Simulation summary

## BaMgPd in P4/nmm, tetragonal
r2SCAN results
formation energy per atom: -0.50 eV/atom

## BaBiO2I in Cmcm, orthorhombic
vdW-DF3-opt2 results
formation energy per atom: -1.98 eV/atom

## ThCu2As2 in P-3m1
r2SCAN+rVV10 results
formation energy per atom: -0.74 eV/atom

## MgNi2Ge in Fm-3m, cubic
r2SCAN results
formation energy per atom: -0.24 eV/atom

## ScGa6AlO12 in R3, rhombohedral
r2SCAN results
formation energy per atom: -2.41 eV/atom

## RbPbF3 in Pnma, orthorhombic
r2SCAN results
formation energy per atom: -2.68 eV/atom

## tetragonal BiOBr
r2SCAN+D4 results
formation energy per atom: -1.28 eV/atom
measured: formation enthalpy -297 kJ/mol

## LaPtP in P6_3/mmc, hexagonal
r2SCAN results
formation energy per atom: -1.55 eV/atom

## RbLuSe2 in P6_3/mmc, hexagonal
r2SCAN+rVV10 results
formation energy per atom: -1.97 eV/atom

## PbOF in P-4m2
r2SCAN results
formation energy per atom: -1.60 eV/atom

## hexagonal K2SiF6 in P63mc
r2SCAN results
formation energy per atom: -3.42 eV/atom
measured: K2SiF6 (Fm-3m): formation enthalpy -2956 kJ/mol (298.15 K, National Bureau of Standards evaluated thermochemical data)

## HgGa2S4 in I-4, tetragonal
HSE06+D3 results
formation energy per atom: -0.69 eV/atom

## Nb3B3C in Cmcm, orthorhombic
r2SCAN results
formation energy per atom: -0.78 eV/atom

## MnNi4As2 in P-42_1m, tetragonal
r2SCAN results
formation energy per atom: -0.24 eV/atom

## CeNi3 in R-3m
r2SCAN results
formation energy per atom: -0.33 eV/atom

## Cu2TiF6 in P-31m
r2SCAN+rVV10 results
formation energy per atom: -2.56 eV/atom